Computed values

With r2SCAN+rVV10, we obtain for C12H10Na2O6P2 in C2/c a number of electrons in occupied 1s states per H atom of 0.6, a mean energy of the filled hydrogen 1s states measured from the valence band edge of -5.78 eV, a number of electrons in occupied 2p states per C atom of 2.9, a mean energy of the filled carbon 2p states measured from the valence band edge of -4.32 eV, a number of electrons in occupied 3p states per P atom of 1.3 and a mean energy of the filled phosphorus 3p states measured from the valence band edge of -5.75 eV.

Calculations on rhombohedral NaLiHg₂Cl₆ (sodium lithium mercury chloride) in R3̄, #148 with HSE06 yield a calculated minimum direct band gap of 4.01 eV, a calculated band gap including spin-orbit coupling of 3.98 eV and a calculated spin-orbit-corrected direct band-gap energy of 3.98 eV.

Calculations on Sc2RuCu in P4/mmm with r²SCAN yield an average Bader volume per Sc atom of 10.8 Å3, an average Bader volume per Ru atom of 23.9 Å3 and an average Bader volume per Cu atom of 21.3 Å3.

Calculations on 2H-MoSe2 in P63/mmc with HSE06 yield a calculated minimum direct band gap of 1.87 eV and a calculated band gap including spin-orbit coupling of 1.47 eV. As measured, MoSe2 (P63/mmc) has a smallest direct gap of 1.42 eV (bulk) and a band gap of 1.2 eV (single crystal, optical absorption).